First-principles data

Crystal	Symmetry	Case	measured	Theory	Result
L12 Fe$_{3}$Ge	-	-	ordered moment = 2.2 μB (for Fe, magnetization and Mossbauer spectroscopy)	BEEF-vdW	mean density of states in a window of roughly ±0.2 eV centred on E$_{F}$ 0.807 states/eV per atom; average v$_{F}$ 2.681 10⁵ m/s; spin polarisation near the Fermi level -34.25 %; maximum atom-resolved spin moment 2.251 μB
Sc$_{2}$SeS	P6$_{3}$/mmc, no. 194	-	-	MACE-MPA-0 (machine-learned potential)	incompressibility 82 GPa
3C-SiC	F-43m	+3% biaxial strain in the (111) plane	-	GAM	energy difference ΔE with respect to the unstrained lattice 31.12 meV/atom; half-trace of the in-plane stress tensor (compression negative) 15.59 GPa
MoP2	Cmc21	-	-	PBEsol+DMFT	maximum long-time d-shell magnetic moment in the paramagnetic phase 0.064 μB; max. instantaneous d moment 1.705 μB; quasi-particle mass in units of the bare band mass 1.081